Calculated properties

crystal, space group, case, functional, remark, result, experiment
Na2NiSnTe4, I-4, -, AM05+U, -, average volume per atom 30.2 Å^3/atom, -
Ag2MgPd3, P-3m1, -, r²SCAN, without LO-TO splitting, highest optical phonon frequency at Γ 243 cm-1, -
ordered Sn0.5Ge0.5Se0.5Te0.5, R3m, +1.5% biaxial strain in the (0001) plane, r²SCAN, -, lattice parameter a 4.268 angstrom; unit-cell parameter c 21.70 angstrom; ρ 5.790 g cm⁻³; mean NN distance 2.846 angstrom; shortest Sn–neighbor distance in the first coordination shell 2.839 angstrom; longest Sn–X distance (X = first-shell neighbor) 2.839 angstrom, -
lead monoxide, P213, -, r²SCAN, -, average volume per atom 19.7 Å^3/atom, "PbO (P4/nmm): volume 19.65 Å³/atom (30 K, diffraction)"
SrHfAu2, P4/mmm, on the lattice of SrHfPd2, HSE06, -, computed electronic band gap 0.00 eV, -
C4HfSi2V, P3m1, -, r²SCAN, -, ρ 5.803 g cm⁻³; mean NN distance 1.926 angstrom; lattice parameter a 3.211 angstrom; unit-cell parameter c 10.69 angstrom; mean distance between the vanadium site and the 4 closest atoms 1.958 angstrom, -
ordered Ba3.5Ca0.5Cd, P1, -, r²SCAN, -, electronic density of states near the Fermi level (within about 0.4 eV) 1.189 states/eV per atom; highest zone-center phonon frequency of the computed cell 119.5 cm-1; mixing energy relative to Ca4Cd and Ba4Cd in the I4/m structure 9.237 meV per atom, -
NbNi2TiZn2, P-3m1, at 20 GPa, r²SCAN, -, lattice parameter a 4.125 angstrom; unit-cell parameter c 4.937 angstrom; ρ 8.878 g cm⁻³; mean NN distance 2.411 angstrom; shortest Zn–neighbor distance in the first coordination shell 2.382 angstrom; longest Zn–X distance (X = first-shell neighbor) 2.703 angstrom, -
Cr3Ru, Immm, -, r²SCAN, -, lowest ω_opt(Γ) (< 0 if imaginary) 142.2 cm-1, -
C2N4Nb3V3, P3m1, -, MACE-MPA-0 (machine-learned potential), -, B0 272 GPa, -
AsGe2Ti3Zr3, P-62m, "+2% biaxial strain in the (0001) plane, other dimensions held", HSE06, -, computed electronic band gap 0.00 eV, -
GeMn5, Cmmm, -, GGA-PBEsol, doubtful, electronic density of states near the Fermi level (within about 0.2 eV) 1.103 states/eV per atom; spin polarisation in the vicinity of the Fermi level 8.85 %; Hill shear modulus 91.22 GPa; Young's modulus E in the Hill approximation 239.1 GPa; largest local magnetic moment (spin contribution) 2.489 μB; polycrystalline Poisson's ratio ν (Hill average) 0.311, -
Cs3KAg4O4, P1, -, GGA-PBEsol, -, Hill shear modulus 6.24 GPa; Young's modulus E in the Hill approximation 17.13 GPa; polycrystalline Poisson's ratio ν (Hill average) 0.373; vL (polycrystal) 2.591 km s⁻¹; transverse elastic wave velocity in the polycrystal 1.167 km s⁻¹, -
MgHg2Zn2Te5, I-4m2, -, HSE06, -, formation energy from the elements -0.56 eV/atom, -
stannous bromide, C2/m, on the lattice of SnCl2, rVV10, without LO-TO splitting, highest optical phonon frequency at Γ 168 cm-1, -
ordered ZnSn0.5Si0.5As1.5P0.5, P1, -, r²SCAN, -, lattice parameter a 5.669 angstrom; b lattice parameter 5.683 angstrom; unit-cell parameter c 6.889 angstrom; ρ 4.892 g cm⁻³; mean NN distance 2.369 angstrom, -
W5Au, Cmmm, on the lattice of Ta5Au, PET-MAD-S 1.6 (machine-learned potential), -, lowest ω_opt(Γ) (< 0 if imaginary) 46.83 cm-1, -
AgBr3Fr2I3Lu, Fmm2, -, r²SCAN, -, average high-frequency dielectric constant 3.714; mean long-wavelength refractive index 1.927, -
ordered Mg0.2Cd0.2Zn0.6S, R3m, -, MACE-MPA-0+D3(BJ) (machine-learned potential), -, C44 15.96 GPa; polycrystalline Poisson's ratio ν (Hill average) 0.358; vL (polycrystal) 5.026 km s⁻¹; transverse elastic wave velocity in the polycrystal 2.361 km s⁻¹; Debye temperature from elastic constants 286.1 K, -
Br3ClPt, Cc, -, rVV10, -, formation energy from the elements -0.57 eV/atom, -
PtSbTe, Pmn21, -, PET-OMat-S (machine-learned potential), -, average volume per atom 25.5 Å^3/atom, -
BaTa2O6, C2/m, -, DD-RSH-CAM, -, computed electronic band gap 7.30 eV, BaTa2O6 (orthorhombic): band gap 4.1 eV
scandium monogermanide, Cmcm, -, HISS, -, computed electronic band gap 0.00 eV, -
HfZrV2Ge2, P4mm, -, GGA-PBEsol, -, electronic density of states near the Fermi level (within about 0.4 eV) 0.476 states/eV per atom; highest zone-center phonon frequency of the computed cell 318.2 cm-1; mixing energy relative to HfVGe and ZrVGe in the P4/nmm structure 0.498 meV per atom, -